Sc4AsS3 (space group I4/mmm) by DFT-r2SCAN => bulk modulus 101 GPa
α-NaAlO2 (space group R-3m) by DFT-r2SCAN => density 3.62 g/cm³, energy above competing phases 29 meV/atom, cohesive energy 5.37 eV/atom; vs experiment: density 3.61 g/cm³ (α-NaFeO2 type, high-pressure form, synthesised at 110 kbar and 900 C)
Y2Sc2Te3Se2S2 (space group P2/m) by DFT-r2SCAN => shear modulus 18 GPa, Young's modulus 46 GPa
YIrGe (space group Pnma) by r2SCAN, with independent particles => film's extinction coefficient k at 193 nm 1.99, film's refractive index n at 193 nm 2.04, thickness for an optical density of 3 at 193 nm 53 nm
KTcO3 (space group Pm-3m) by r2SCAN+rVV10 => calculated band gap 0.0 eV
monoclinic zinc diarsenide, temperature: 900, bands: hse06, carriers: electrons, doping: 19 by r2SCAN's bands fitted to HSE06's (with spin-orbit coupling) => band gap of the bands used, in HSE06 with spin-orbit coupling 0.91 eV
rhombohedral perovskite potassium niobium oxide by DFT-r2SCAN => least principal strain coefficient in a field along the polar axis 5.3 pC/N, largest coupling of a shear thickness vibration 89.7 %, sensing figure of a clamped film 9.2 GV/m
Al3BO6 (space group Pnma) by DD-r2SCANH => calculated band gap 9.7 eV
Ba2SrNi3O9 (space group R-3c), (10-14) facet, spin-paired calculation by r2SCAN+U+rVV10 => surface energy 1.2 J/m²
Zn(OH)2·H2O (space group P1) by DD-r2SCANH with spin-orbit coupling => excess of the least direct gap over the band gap by DD-r2SCANH 0.01 eV
BiAl2Te3 (space group P-3m1) by r2SCAN+D4 => formation energy -0.4 eV per atom
Ba8Be24O31 (space group P-6) by DFT-r2SCAN => magnetic moment 0.0 μB per atom
InGeSe3 (space group P-31m) by r2SCAN+rVV10 => lattice thermal conductivity along a at 300 K by the Boltzmann equation in r2SCAN 4.51 W/(m K), lattice thermal conductivity along b at 300 K by the Boltzmann equation in r2SCAN 4.51 W/(m K), free path beyond which half of the heat is carried at 300 K by the Boltzmann equation in r2SCAN 49.9 nm, mean lattice thermal conductivity with one isotope of each element at 300 K by the Boltzmann equation in r2SCAN 3.46 W/(m K), share of the heat-carrying phonons' scattering that is by four-phonon collisions at 300 K by the Boltzmann equation in r2SCAN 7.0 %, lattice thermal conductivity in r2SCAN with dispersion forces at 300 K in the best direction 4.5 W/(m K)
Zn3InAlO6 (space group R3m) by DFT-HSE06 => calculated least direct gap 3.11 eV
TaPt2 (space group Immm), (010) facet by DFT-r2SCAN => work function 5.2 eV
TlSn4 (space group R-3m) by DFT-r2SCAN (remark: with spin-orbit coupling) => energy above competing phases 107 meV/atom
LiAlB4 (space group P6/mmm) by DFT-r2SCAN => bulk modulus 137 GPa
Ba2PbSbO6 (space group R-3) by DFT-r2SCAN => contrast of the reflectance between polarisations at 555 nm 1 points
TlBaLaSc2S6 (space group Cc) by DFT-r2SCAN => magnetic moment 0.0 μB per atom
scandium carbodiimide (Sc2(CN2)3) (space group R-3c) by DFT-HSE06 => calculated band gap 4.7 eV
orthorhombic PdS2 (space group Pbca) by rev-vdW-DF2 => formation energy -0.3 eV per atom; vs experiment: formation enthalpy -19 kcal/mol
Mo3Sb5Te2 (space group I4/mmm), temperature: 600, bands: hse06, carriers: holes, doping: 19 by r2SCAN's bands fitted to HSE06's (with spin-orbit coupling) => band gap of the bands used, in HSE06 with spin-orbit coupling 1.14 eV
boron monosulfide (BS) (space group P-3m1) by r2SCAN+rVV10, harmonic => lowest optical phonon at Γ (negative if imaginary) by r2SCAN 210 cm⁻¹, highest phonon at Γ without the LO shift by r2SCAN 1045 cm⁻¹, lowest phonon among the waves that double the cell (negative if imaginary) by r2SCAN 24 cm⁻¹, most imaginary phonon (negative, or 0 if there is none) by r2SCAN 0 cm⁻¹, top of the phonon spectrum by r2SCAN 1046 cm⁻¹, mean phonon frequency by r2SCAN 503 cm⁻¹; vs experiment: BS (rhombohedral, gamma-GaS type, R-3m): highest zone-centre phonon 1047 cm⁻¹ (powder, 300 K, Raman spectroscopy)
bismuth copper oxysulfide (BiCuOS) (space group P4/nmm) by r2SCAN+rVV10 with the gap of HSE06, with independent particles => film's extinction coefficient k at 248 nm 1.50, film's refractive index n at 248 nm 2.62
Ti3P-type Nb3Si (space group P42/n) by DFT-r2SCAN => magnetic moment 0.0 μB per atom
LiMn2Te3 (space group Imm2) by DFT-r2SCAN => bulk modulus 30 GPa
Pb3BiAuS5 (space group R3m) by DFT-HSE06 => calculated band gap 0.9 eV
Mg3(SeO4)2F2 (space group P21/c) by DFT-HSE06 => formation energy -1.9 eV per atom
CsRbTi4V6O24 (space group R-3) by r2SCAN+U => magnetic moment 0.0 μB per atom
Cs2BiSb (space group P21/c) by r2SCAN+rVV10 => magnetic moment 0.0 μB per atom
Cr3TiN4 (space group P-6m2) by DFT-r2SCAN => volume 8 Å³ per atom
KSr3Ta4O12 (space group P4/mmm) by DFT-r2SCAN => magnetic moment 0.0 μB per atom